First-principles data

According to DFT-PBE, ordered Si$_{0.5}$Sn$_{0.5}$ (#186) has a mean atomic volume of 28.2 Å3/atom.
At the DFT-PBEsol level, scheelite-type hafnium germanate (remark: doubtful) shows a hole effective mass (harmonic mean over directions) of 1.341 m0.
According to MACE-MPA-0 (machine-learned potential), SrMgCuP2 (P3m1) has a compression modulus of 54 GPa.
According to DFT-PBE, Hf1 Mo2 N4 W1 (#10) has a mean atomic volume of 10.5 Å3/atom.
At the DFT-PBEsol level, HfTi3O8 (C222) (at 12 GPa) shows a mean atomic volume of 11.3 Å3/atom.
At the GW (G0W0@PBE) level, Mg1 Pb1 S1 Se1 (#160) shows a computed bandgap energy of 2.39 eV.
At the DFT-r2SCAN level, Mg1 O2 Sn1 (#99) (remark: doubtful: it includes the strain energy of another functional's geometry) shows a formation enthalpy of -1.89 eV per atom.
According to PET-MAD-S 1.6 (machine-learned potential), hexagonal lithium peroxide (#194) (+1% uniaxial strain along [11-20]) has a strain-induced change in total energy of 0.423 meV atom⁻¹ and an axial stress under uniaxial loading (tensile positive) of 1.711 GPa.
At the DFT-PBEsol level, C1 Ge2 Si3 (#156) (-1.5% biaxial strain in the (10-10) plane) shows a mean atomic volume of 17.0 Å3/atom.
According to PBE0, Sb2SSeTe (R3m) (remark: doubtful: the step to a band edge, which was taken from another method's bands, may not hold here) has a computed bandgap energy of 0.81 eV.
At the DFT-PBE level, Al1 Co1 Ge1 Ru1 (#99) shows a formation enthalpy of -0.39 eV per atom.
According to DFT-r2SCAN, Al7 Au3 Lu1 (#167) (-1% uniaxial strain along [11-20]) has a computed bandgap energy of 0.00 eV.
According to DFT-PBE, CdMnO2 (R-3m) has a formation enthalpy of -1.07 eV per atom.
At the DFT-PBE level, MnP-type nickel monosilicide (#62) shows a unit-cell parameter a of 5.190 Å, a b-axis length of 3.350 Å, a lattice parameter c of 5.623 Å, a ρ of 5.896 g/cc, an avg. NN distance r$_{NN}$ of 2.288 Å and a minimum first-shell coordination distance d$_{min}$ of Ni of 2.288 Å. As measured, NiSi (Pnma) has a = 5.175, b = 3.332, c = 5.609 Å (diffraction, on the paper's own axes) and a density of 5.86 g/cm³ (B31 (MnP type)).
According to SevenNet-0+D3(BJ) (machine-learned potential), demicheleite-(Cl) (bismuth sulfochloride) (+1% biaxial strain in the (001) plane) has a strain-induced change in total energy of 0.425 meV atom⁻¹ and an average in-plane stress (tensile positive) of 0.267 GPa.
At the PET-OMat-S (machine-learned potential) level, C1 N3 Nb2 Ta2 (#123) shows an elastic tensor component C$_{44}$ of 53.24 GPa, a Voigt-Reuss-Hill Poisson ratio ν$_{VRH}$ of 0.351, a polycrystalline P-wave velocity of 6.146 km s⁻¹, a transverse sound velocity v$_t$ of the polycrystalline aggregate of 2.942 km s⁻¹ and a θ$_D$ from elastic constants of 442.6 K.
At the DFT (LDA) level, Fe6 Ni1 Pt1 (#123) (-1.5% biaxial strain in the (110) plane) shows a computed bandgap energy of 0.00 eV.
At the revPBE+D3(BJ) level, As1 Ca4 I5 (#139) (remark: doubtful: it includes the strain energy of another functional's geometry) shows a formation enthalpy of -1.73 eV per atom.
According to TPSS, ordered PbS$_{0.5}$Se$_{0.5}$ (#123) (+3% uniaxial strain along [001], other dimensions held) has a computed bandgap energy of 0.39 eV. When unstrained PbS0.5Se0.5 (alloy, Fm-3m) is measured, the band gap is 0.33 eV (300 K).
At the WC level, Al3 As1 In3 P5 (#25) shows a hole effective mass (harmonic mean over directions) of 0.252 m0.
According to MACE-MPA-0 (machine-learned potential), Co6 Ge6 Ti1 (#191) has a mean atomic volume of 13.1 Å3/atom.
According to DFT-r2SCAN, Hg2 Pb1 Se1 Te2 (#44) (remark: doubtful) has a hole effective mass (harmonic mean over directions) of 0.406 m0.
At the DFT-r2SCAN level, Ta (tantalum) (#229) shows a DOS near E$_F$ (about ±0.2 eV) of 1.268 states/eV per atom and a Fermi-surface average of v$_F$ of 6.114 10⁵ m/s.
According to DFT (LDA), C1 N2 Ti4 (#139) (remark: doubtful: it includes the strain energy of another functional's geometry) has a formation enthalpy of -1.76 eV per atom.